* ZnSnAsP (Cc), (010) face, t_film = 12.2 Å: HSE06@PBE calculated direct gap Eg,dir 1.391 eV
* BiSb3Se4Te2 (Pm), sheet, 2 layers: PBE+D3(BJ) calculated direct gap Eg,dir 0.514 eV
* ScBiSb₂Se₃Te₃ (Pm), atomically thin sheet, 1 ML: vdW-DF-C09 calculated direct gap Eg,dir 1.190 eV
* Y₂Sc₃N₅ (C2/m), (100) face, t_film = 19.0 Å: GGA-PBEsol calculated direct gap Eg,dir 0.345 eV
* Al₄PAs₂Sb (R3m), (112̄0) face, t_film = 8.1 Å: r2SCAN meta-GGA calculated direct gap Eg,dir 1.467 eV
* SnPtS4 (C2/m): HSE06@PBE calculated direct gap Eg,dir 2.091 eV
* In₂TeSe (R3m), atomically thin sheet, 3-layer slab: PBE+D3 calculated direct gap Eg,dir 0.530 eV
* Sn₂Ge₄Se₃Te₃ (Cm), (010) face, t_film = 6.3 Å: rev-vdW-DF2 calculated direct gap Eg,dir 0.760 eV
* Al₅P₂As₃ (I4̄m2), (100) face, t_film = 5.9 Å: r2SCAN meta-GGA calculated direct gap Eg,dir 0.802 eV
* rock-salt aluminum nitride, (110) face, t_film = 21.5 Å: GGA-PBE calculated direct gap Eg,dir 1.269 eV [experiment: AlN (F-43m): smallest direct gap = 5.93 eV (film, spectroscopic ellipsometry)]
* HfSn2S5Se (Cm), sheet, 1 layer: DFT-LDA calculated direct gap Eg,dir 1.211 eV
* CaAl2Si2, (11-20) film, about 8 Å thick, with Mg for the outermost Ca: HSE06 hybrid DFT calculated direct gap Eg,dir 0.665 eV